## HfZrV₂N₄ (space group R3m)
r2SCAN results
volume: 10.3 Å³ per atom

## Sn₃Ge₂Si₃ (space group P3m1)
MACE-MPA-0 (machine-learned potential) results
volume: 26.3 Å³ per atom

## 2H-TaSe2 (space group P63/mmc)
rVV10 results
volume: 23.1 Å³ per atom
expt.: volume = 21.58 Å³/atom (diffraction)

## marcasite-type FeSe2 (space group Pnnm)
WC results
volume: 16.6 Å³ per atom
expt.: volume = 16.52 Å³/atom (198 K, diffraction)

## Y₅Sn₃ (space group P6₃/mcm)
PBEsol results
volume: 27.5 Å³ per atom
expt.: volume = 28.03 Å³/atom (diffraction)

## CoNi₅Ti (space group I4mm)
PBEsol results
volume: 11.0 Å³ per atom

## CuBC₄N₄ (space group P4̄3m), -2% (110) biaxial strain
r2SCAN results
volume: 15.5 Å³ per atom

## LaPdAuSn₂ (space group P4/nmm), under uniaxial strain of +0.75% in the [110] direction
PBEsol results
volume: 22.9 Å³ per atom

## Nb₃B₄ (space group Immm), +1.6% (010) biaxial strain
PBEsol results
volume: 10.5 Å³ per atom
expt.: unstrained Nb3B4 (Immm): volume = 10.97 Å³/atom (diffraction)

## Hf2Ir2Co2GaAl (space group P-4m2), -2.4% biaxial strain in the (001) plane
PBEsol results
volume: 14.5 Å³ per atom

## Zr4PtCu (space group I422)
MACE-MPA-0 (machine-learned potential) results
volume: 20.1 Å³ per atom

## MnNi₃S₄ (space group P4̄3m)
vdW-DF-C09 results
volume: 16.3 Å³ per atom

## Ta₇Mo (space group C2/m)
r2SCAN results
volume: 17.8 Å³ per atom

## A15 Mo3Pt (space group Pm-3n), at 10 GPa
LAK results
volume: 15.5 Å³ per atom
expt.: Mo3Pt (Pm-3n) at ambient pressure: volume = 15.50 Å³/atom (diffraction)

## C₂H₁₀N₂O₅ (space group P2₁2₁2), pressurized to 2 GPa
HSE06+D3(BJ) results
volume: 7.5 Å³ per atom
expt.: C2H10N2O5 (P21212) at ambient pressure: volume = 8.30 Å³/atom (diffraction)

## Mg2Cd3S5 (space group I-4m2)
HSE06 results
volume: 24.3 Å³ per atom